Task: estimate the PBEsol result for Ba₂O₆PbSn (space group C2/m, No. 12) (uniaxially strained by +2% along [100]) (remark: without LO-TO splitting).
Answer: highest zone-center phonon 650 cm⁻¹

Q: What does r2SCAN give for CaCs₂Se₂ (space group Ibam, No. 72)?
A: The volume is 42 Å³ per atom.

Q: What does r2SCAN give for Cd₃Mg₂SeTe₄ (space group R3m, No. 160) (+1.6% biaxial strain parallel to (101̄0)) (remark: without LO-TO splitting)?
A: The highest zone-center phonon is 294 cm⁻¹.

Task: estimate the HSE06 result for CsRbSc₂Se₄ (space group P6̄m2, No. 187).
Answer: calculated band gap 2.3 eV

Task: estimate the r2SCAN result for M'-GdO₄Ta (+1% biaxial strain parallel to (001)) (remark: without LO-TO splitting).
Answer: highest zone-center phonon 799 cm⁻¹

Q: What does r2SCAN+D3(BJ)-ATM give for CsKNb₂O₆ (space group R3m, No. 160) (remark: doubtful: the cell and its end members may not have kept one structure)?
A: The energy of mixing from KNbO3 and CsNbO3 in the R3m structure is 27.04 meV/atom.

Task: estimate the PET-OMAD-S (machine-learned potential) result for CHf₃N₂ (space group I4/mmm, No. 139) (remark: without LO-TO splitting).
Answer: highest zone-center phonon 600 cm⁻¹

In experiments on GaAl2N3 (alloy, P63mc), the band gap is 4.87 eV (film, optical transmittance and reflectance).
Task: estimate the TPSS result for GaAl2N3 (space group P31m).
Answer: calculated band gap 3.4 eV

Task: estimate the PBEsol result for Hf2InN (space group P63/mmc) (+3% biaxial strain in the (11-20) plane).
Answer: lowest optical phonon at the zone centre (negative if imaginary) 44.93 cm⁻¹

Q: What does vdW-DF3-opt2 give for ScAlRu2 (space group Fm-3m)?
A: The density of states within about 0.4 eV of the Fermi level is 0.937 states/eV per atom and the energy of mixing from ScRu and AlRu in the Pm-3m structure is 26.18 meV/atom.

Task: estimate the r2SCAN0 result for Al₅As₃P₂ (space group Imm2, No. 44) (in the Ga₅P₂As₃ lattice).
Answer: calculated band gap 3.0 eV

Task: estimate the HSE06 result for As₂Na₂Th (space group P3̄m1, No. 164).
Answer: calculated smallest direct gap 2.087 eV